DFT results

1. Pt₃Mg₂Si (space group No. 166): GGA-PBEsol volume 15.9 Å³ per atom
2. GaNiPtSc (space group No. 186): PET-OMat-S (machine-learned potential) volume 16.1 Å³ per atom
3. In3GaAl3As7 (space group R3m): GGA-PBEsol volume 25.1 Å³ per atom
4. GdH3 (space group P63/mmc): GGA-PBEsol volume 9.6 Å³ per atom [observed: GdH3 (P-3c1): volume = 10.13 Å³/atom (diffraction)]
5. PbSe (space group Pm-3m): GGA-PBEsol volume 25.3 Å³ per atom [observed: PbSe (Fm-3m): volume = 28.45 Å³/atom (120 K, diffraction)]
6. SrMg2P2O8 (space group R3m): SevenNet-l3i5 (machine-learned potential) volume 11.5 Å³ per atom
7. η-AuSn4 (space group Ccce), started as Ccce: PET-MAD-S 1.6 (machine-learned potential) volume 25.6 Å³ per atom [observed: AuSn4 (Aea2): volume = 24.84 Å³/atom (diffraction)]
8. ZnCoTaSc (space group No. 99): MACE-MPA-0 (machine-learned potential) volume 15.8 Å³ per atom